DFT results

* HfCuIn [P6_3mc]: HSEsol average volume per atom 18.2 Å^3/atom
* V4LiCuC2 [P-6m2]: WC formation enthalpy -0.19 eV/atom
* Ce2O2S [P-3m1]: r2SCAN formation enthalpy -3.39 eV/atom [measured: formation enthalpy = -3.5168 eV/atom (hexagonal, 298 K)]
* Ni2B [I4/mcm], under an applied pressure of 4.5 GPa: PET-MAD-S 1.6 (machine-learned potential) (remark: without LO-TO splitting) highest-frequency Γ mode without LO–TO splitting 501 cm⁻¹
* NbPd [Pmma]: r2SCAN (remark: without LO-TO splitting) highest-frequency Γ mode without LO–TO splitting 214 cm⁻¹
* SrZn2P2 [P-3m1]: HSE06@PBE calculated band gap 1.51 eV [measured: optical gap = 1.7 eV (an indirect gap, at an unstated temperature, from a diffuse-reflectance Tauc plot, on a powder)]
* ZnMnSn [P4/nmm]: PET-OMat-S (machine-learned potential) (remark: not the ground state) elastic stiffness constant C44 31.30 GPa, ν_VRH 0.249, longitudinal sound speed in the polycrystalline material 3.910 km s⁻¹, transverse elastic wave velocity in the polycrystal 2.261 km s⁻¹, θD from the mean sound velocity 287.4 K
* paraelectric BaAl2O4, +3% [0001] uniaxial strain: r2SCAN average volume per atom 15.1 Å^3/atom [measured: unstrained BaAl2O4 (P6322): volume = 14.82 Å³/atom (diffraction)]
* Na2HgGeTeSSe2 [P1]: r2SCAN formation enthalpy -0.66 eV/atom
* Co4CuAgAl2 [Cmmm]: PBEsol+SOC (remark: doubtful: it includes the strain energy of another functional's geometry) formation energy referenced to the I4/mmm phases of Co2CuAl and Co2AgAl 7.941 meV atom⁻¹
* KZnHgGaSe4 [I-4]: HSE06 average volume per atom 28.6 Å^3/atom
* V6CN2 [P-31m]: PBEsol bulk modulus B 281 GPa
* MoNi [P4/mmm], in the MoIr lattice: r2SCAN (remark: doubtful: the cells may be in different spin or electronic states, so their differences needn't come from the stated change) density of states within about 0.2 eV of the Fermi energy 0.850 states/eV per atom, Fermi velocity averaged over the Fermi surface 4.482 10⁵ m/s, directionally averaged bare plasma frequency 6.328 eV, intraband plasma frequency ωp (E ∥ ab) 6.891 eV, Drude plasma energy ħω_p along the c axis 5.015 eV, ρ0λ averaged over transport directions 7.046 10⁻¹⁶ Ω m²
* Mn2FeGe [F-43m]: HSE03 (remark: doubtful; without LO-TO splitting) highest-frequency Γ mode without LO–TO splitting 215 cm⁻¹
* CsAgBr2 [P4/nmm]: MACE-MPA-0+D3(BJ) (machine-learned potential) formation enthalpy -1.29 eV/atom
* RbLiMgS2 [I-4m2]: PBEsol elastic stiffness constant C13 13.48 GPa, elastic stiffness constant C33 43.00 GPa, elastic stiffness constant C44 8.50 GPa, longitudinal sound speed in the polycrystalline material 4.280 km s⁻¹, transverse elastic wave velocity in the polycrystal 2.428 km s⁻¹, θD from the mean sound velocity 283.6 K